DFT results

* GaAl3As3Sb (space group P3m1): PET-MAD-S 1.6 (machine-learned potential) (remark: without LO-TO splitting) highest zone-center phonon frequency 374 cm⁻¹
* VPd$_{3}$ (space group Pm-3m), +0.75% [111] uniaxial strain: GGA-PBEsol (remark: not the ground state; without LO-TO splitting) highest zone-center phonon frequency 225 cm⁻¹
* MgRh$_{2}$Al (space group P4/mmm): BEEF-vdW (remark: without LO-TO splitting) highest zone-center phonon frequency 336 cm⁻¹
* SnMgTe2 (space group P3m1): r²SCAN+rVV10 (remark: without LO-TO splitting) highest zone-center phonon frequency 279 cm⁻¹
* LuRhF6 (space group R-3): PET-MAD-S 1.6+D3(BJ) (machine-learned potential) (remark: without LO-TO splitting) highest zone-center phonon frequency 587 cm⁻¹
* CdSnSb$_{2}$ (space group I-42d), (100) biaxial strain, ε = +2.4%: PET-MAD-S 1.6+D3(BJ) (machine-learned potential) (remark: without LO-TO splitting) highest zone-center phonon frequency 182 cm⁻¹
* ordered Sc$_{0.5}$Al$_{0.5}$N (space group P4/nmm): SOGGA (remark: without LO-TO splitting) highest zone-center phonon frequency 769 cm⁻¹
* BeSe (space group P4/nmm), uniaxial ε_[100] = +1%, ε$_{⊥}$ = 0: PET-OMAD-S+D3(BJ) (machine-learned potential) (remark: without LO-TO splitting) highest zone-center phonon frequency 616 cm⁻¹ [measured: BeSe (F-43m): highest zone-centre phonon = 501 cm⁻¹ (film, Raman scattering)]
* Au$_{2}$GeSe$_{2}$Te (space group Imm2): PET-OMAD-S (machine-learned potential) (remark: without LO-TO splitting) highest zone-center phonon frequency 239 cm⁻¹
* LiPd$_{2}$Sn (space group Fm-3m), same cell size and shape as ZrPd$_{2}$Sn: GGA-PBEsol (remark: without LO-TO splitting) highest zone-center phonon frequency 285 cm⁻¹
* ScHfZr$_{3}$ (space group Cm), +2.4% biaxial strain in (001), no Poisson relaxation: GGA-PBEsol (remark: without LO-TO splitting) highest zone-center phonon frequency 186 cm⁻¹
* IrBiTe (space group P2$_{1}$3): GGA-PBEsol (remark: without LO-TO splitting) highest zone-center phonon frequency 187 cm⁻¹
* L21 TaFe$_{2}$Al, external pressure of 8 GPa: r²SCAN (remark: without LO-TO splitting) highest zone-center phonon frequency 367 cm⁻¹
* ordered Ga$_{0.25}$Al$_{0.75}$N (space group P-4m2), (100) biaxial strain, ε = +2%: GGA-PBEsol (remark: without LO-TO splitting) highest zone-center phonon frequency 789 cm⁻¹
* Y$_{4}$NO$_{3}$ (space group Pm-3m): HSE (remark: without LO-TO splitting) highest zone-center phonon frequency 428 cm⁻¹
* B2 CoFe: LDA (remark: without LO-TO splitting) highest zone-center phonon frequency 251 cm⁻¹
* NbAuAg (space group Cmme): SevenNet-0 (machine-learned potential) (remark: doubtful: it relaxed to a cell whose proportions differ from the given one's by over 8%; without LO-TO splitting) highest zone-center phonon frequency 192 cm⁻¹
* ordered Al$_{0.25}$Ga$_{0.75}$P (space group P3m1), +5.4% [0001]/[1-100] shear strain: GFN1-xTB (tight binding) (remark: without LO-TO splitting) highest zone-center phonon frequency 382 cm⁻¹
* 2H-TaS$_{2}$, uniaxial ε_[11-20] = +3%, ε$_{⊥}$ = 0: rVV10 (remark: without LO-TO splitting) highest zone-center phonon frequency 379 cm⁻¹ [measured: unstrained TaS2 (2H, P63/mmc): highest zone-centre phonon = 404 cm⁻¹ (single crystal, 300 K, Raman spectroscopy)]
* ordered Mg$_{0.5}$Cd$_{0.5}$Se (space group I-42d): GGA-PBEsol (remark: without LO-TO splitting) highest zone-center phonon frequency 288 cm⁻¹
* BaCo$_{2}$Ge$_{2}$ (space group I4/mmm), same cell size and shape as CaCo$_{2}$Ge$_{2}$: HSE (remark: without LO-TO splitting) highest zone-center phonon frequency 345 cm⁻¹
* YHOSe (space group P21/m), -4.5% biaxial strain in the (001) plane, other dimensions held: MACE-MPA-0+D3(BJ) (machine-learned potential) (remark: without LO-TO splitting) highest zone-center phonon frequency 3332 cm⁻¹
* GaAl$_{2}$N$_{3}$ (space group P-3m1), external pressure of 4 GPa: GGA-PBEsol (remark: without LO-TO splitting) highest zone-center phonon frequency 776 cm⁻¹
* GaB$_{2}$P$_{3}$ (space group P3m1), external pressure of 4 GPa: r²SCAN (remark: without LO-TO splitting) highest zone-center phonon frequency 787 cm⁻¹
* Ti$_{4}$Cu (space group I4/m): HSE (remark: without LO-TO splitting) highest zone-center phonon frequency 246 cm⁻¹
* AgCuSn$_{2}$ (space group P4/mmm): PET-OMat-S (machine-learned potential) (remark: without LO-TO splitting) highest zone-center phonon frequency 114 cm⁻¹
* antifluorite Be$_{2}$Si: HSE (remark: without LO-TO splitting) highest zone-center phonon frequency 451 cm⁻¹
* Ti$_{2}$VNi (space group P4/mmm): GGA-PBEsol (remark: without LO-TO splitting) highest zone-center phonon frequency 288 cm⁻¹
* ordered GaTe$_{0.25}$Se$_{0.25}$S$_{0.5}$ (space group Cm), (100) biaxial strain, ε = +2%: HSE06+D3(BJ) (remark: without LO-TO splitting) highest zone-center phonon frequency 342 cm⁻¹
* Cu$_{7}$Si (space group Fm-3m), +0.5% [110] uniaxial strain: r²SCAN (remark: without LO-TO splitting) highest zone-center phonon frequency 286 cm⁻¹
* ordered Zr$_{0.25}$Ti$_{0.25}$Hf$_{0.5}$O$_{2}$ (space group Immm): GGA-PBEsol (remark: without LO-TO splitting) highest zone-center phonon frequency 788 cm⁻¹
* BaMnAs (space group P4/nmm), same cell size and shape as BaMnP: HSEsol (remark: doubtful; without LO-TO splitting) highest zone-center phonon frequency 291 cm⁻¹